Simulation summary

HSE06 run on CaGe₂O₅ (P1̄), Ta_Ca, substituted fraction x = 1/4 finished: theoretical widest gap in the density of states around E_F = 2.163 eV, theoretical HOMO-LUMO energy gap ΔE_HL = 1.026 eV, total spin moment per cell = 1 μB, maximum local spin moment = 0.137 μB
B3LYP run on Ag₃PO₄ (P1̄) finished: theoretical widest gap in the density of states around E_F = 2.221 eV, theoretical HOMO-LUMO energy gap ΔE_HL = 2.221 eV
r2SCAN run on CoTlCl₃ (P6₃/mmc) finished: theoretical widest gap in the density of states around E_F = 0.579 eV, theoretical HOMO-LUMO energy gap ΔE_HL = 0.579 eV
HSE06 run on InCuMg₂Se₄ (Cm), neutral V_Se (next to 1 In and 3 Mg), 32 atoms per supercell (remark: doubtful) finished: theoretical widest gap in the density of states around E_F = 0.840 eV
r2SCAN run on CuYBaTe₃ (Cmcm), Br_Te (6-fold site), substituted fraction x = 1/18 finished: theoretical widest gap in the density of states around E_F = 0.866 eV, theoretical HOMO-LUMO energy gap ΔE_HL = 0.000 eV
vdW-DF-C09 run on ε-InSe finished: theoretical widest gap in the density of states around E_F = 0.354 eV, theoretical HOMO-LUMO energy gap ΔE_HL = 0.354 eV [observed: band gap = 1.31 eV (4 K, near-band-edge photoluminescence peak)]
r2SCAN run on Cu₂MgP₂O₈ (P1), neutral Pᵢ, 26 atoms per supercell (remark: doubtful: the moment doesn't fit the electron count, so bands are partly filled on this k-mesh) finished: theoretical widest gap in the density of states around E_F = 2.083 eV, theoretical HOMO-LUMO energy gap ΔE_HL = 0.000 eV
DD-RSH-CAM run on BeO (P42/mnm), Ru substituting for Be, 1 in 16 finished: theoretical widest gap in the density of states around E_F = 5.234 eV, theoretical HOMO-LUMO energy gap ΔE_HL = 5.234 eV, total spin moment per cell = 2 μB, maximum local spin moment = 1.634 μB [observed: undoped BeO (wurtzite, P63mc): band gap = 10.59 eV]
HSE06 run on InGaAl3Sb5 (R3m), As substituting for Sb (site 3 of 5), 1 in 20 finished: theoretical widest gap in the density of states around E_F = 0.795 eV, theoretical HOMO-LUMO energy gap ΔE_HL = 0.795 eV
HSE06 run on Al₂In₃P₅ (Cm), neutral Al_In (site 2 of 3), 30 atoms per supercell finished: theoretical widest gap in the density of states around E_F = 2.258 eV, theoretical HOMO-LUMO energy gap ΔE_HL = 2.258 eV [observed: Al2In3P5 (alloy, P63mc): band gap = 2.23 eV (nanostructure, 300 K, photoluminescence)]
HSE06 run on MgB₄ (Pnma), Lu_Mg, substituted fraction x = 1/8 finished: theoretical widest gap in the density of states around E_F = 0.273 eV, theoretical HOMO-LUMO energy gap ΔE_HL = 0.000 eV
HISS run on Ge₈Ru₂AsP₇ (P1), middle dopant pair finished: theoretical widest gap in the density of states around E_F = 2.328 eV, theoretical HOMO-LUMO energy gap ΔE_HL = 2.328 eV
AM05 run on RbKAg2Te2 (P-3m1) finished: theoretical widest gap in the density of states around E_F = 0.630 eV, theoretical HOMO-LUMO energy gap ΔE_HL = 0.630 eV
HSE06 run on Ga3Al4P4As3 (R3m), neutral Ga vacancy (site 3 of 3), 42-atom cell (remark: doubtful: the run may have ended in a false, metastable or unconverged electronic or spin state) finished: theoretical widest gap in the density of states around E_F = 0.699 eV, theoretical HOMO-LUMO energy gap ΔE_HL = 0.000 eV
r²SCAN+D3(BJ) run on MoSTe (Pnma), Se_S, substituted fraction x = 1/8 finished: theoretical widest gap in the density of states around E_F = 0.900 eV, theoretical HOMO-LUMO energy gap ΔE_HL = 0.900 eV
r²SCAN+D3(BJ) run on LiZn2GaSe4 (I-42m) finished: theoretical widest gap in the density of states around E_F = 2.313 eV, theoretical HOMO-LUMO energy gap ΔE_HL = 2.313 eV